{"compound": "Fe₂HfSi₂", "space_group": "Pbcm", "system": "ε_biax = -1.5% in the (100) plane", "method": "PBE", "lattice constant a [Å]": 7.499, "lattice constant b [Å]": 6.926, "lattice constant c [Å]": 4.941, "density [g/cm³]": 8.964, "mean distance to the nearest neighbour [Å]": 2.381, "shortest distance from Hf to its first shell of neighbours [Å]": 2.703, "measured": "Fe2HfSi2 (orthorhombic Fe2HfSi2 type, Pbcm): a = 7.445, b = 7.054, c = 5.057 Å (powder X-ray diffraction, on the paper's own axes)"}